With r²SCAN, we obtain for potassium lithium plutonium oxide (K4LiPu3O12) (No. 229) a net spin moment of 0.15 Bohr magnetons per atom.
With r²SCAN, we obtain for NiRhPt2 (I4/mmm) a net spin moment of 0.62 Bohr magnetons per atom.
With r²SCAN, we obtain for CsNaTcF6 (P-31c) a net spin moment of 0.33 Bohr magnetons per atom.
With r²SCAN+U, we obtain for CoTi(PO4)2 (P1) a net spin moment of 0.08 Bohr magnetons per atom.
With r²SCAN, we obtain for hafnium cobalt palladium arsenide (Hf3Co2Pd2As4) (No. 6) a net spin moment of 0.14 Bohr magnetons per atom.
With r²SCAN+U+rVV10, we obtain for copper vanadium fluoride (CuV2F12) (No. 2) a net spin moment of 0.07 Bohr magnetons per atom.
Experimentally, FeCu (alloy, Fm-3m) has a saturation moment per atom of 1.162 μB (0 K, saturation magnetization). Calculations on the Fe-Cu compound FeCu (No. 67) with r²SCAN yield a net spin moment of 0.00 Bohr magnetons per atom.
With r²SCAN, we obtain for the Sc-Mn-Fe compound Sc2Mn2Fe15 (No. 166) a net spin moment of 2.34 Bohr magnetons per atom.
Calculations on strontium calcium osmium oxide (Sr2CaOsO6) (No. 14) with r²SCAN yield a net spin moment of 0.00 Bohr magnetons per atom.
With r²SCAN+rVV10, we obtain for C24H32FeN8O4 (No. 2) a net spin moment of 0.00 Bohr magnetons per atom.
Calculations on yttrium iron platinum carbide (Y2FePtC) (No. 123) with r²SCAN yield a net spin moment of 0.00 Bohr magnetons per atom.
Calculations on strontium lanthanum copper oxide (SrLa2Cu2O6) (No. 139) with r²SCAN yield a net spin moment of 0.00 Bohr magnetons per atom.
Calculations on MnPO4·H2O (C2/c) with r²SCAN+U yield a net spin moment of 0.00 Bohr magnetons per atom.
With r²SCAN, we obtain for Ba3Th2PuN6 (C2/m) a net spin moment of 0.33 Bohr magnetons per atom.
With r²SCAN+U, we obtain for lithium vanadium oxide (LiV6O13) (No. 12) a net spin moment of 0.25 Bohr magnetons per atom.
Calculations on scandium manganese carbide (ScMnC2) (No. 194) with r²SCAN yield a net spin moment of 0.00 Bohr magnetons per atom.
Calculations on Co2Pt9Zn (P4/mmm) with r²SCAN yield a net spin moment of 0.49 Bohr magnetons per atom.
With r²SCAN, we obtain for the Ta-Fe-Al compound TaFe6Al5 (No. 10) a net spin moment of 0.00 Bohr magnetons per atom.
With r²SCAN+U, we obtain for II-Ni4Nb2O9 a net spin moment of 0.00 Bohr magnetons per atom.
With r²SCAN+U, we obtain for Mn2Si2O7 (No. 12) a net spin moment of 0.00 Bohr magnetons per atom.
Calculations on strontium aluminum plutonium oxide (SrAlPuO6) (No. 163) with r²SCAN yield a net spin moment of 0.11 Bohr magnetons per atom.
With r²SCAN+U, we obtain for Cu5(SeO3)4Cl2 (No. 14) a net spin moment of 0.00 Bohr magnetons per atom.
Calculations on platinum rhodium oxide (Pt2RhO6) (No. 12) with r²SCAN+rVV10 yield a net spin moment of 0.00 Bohr magnetons per atom.
Calculations on the Fe-Ru compound Fe3Ru (No. 59) with r²SCAN yield a net spin moment of 0.00 Bohr magnetons per atom.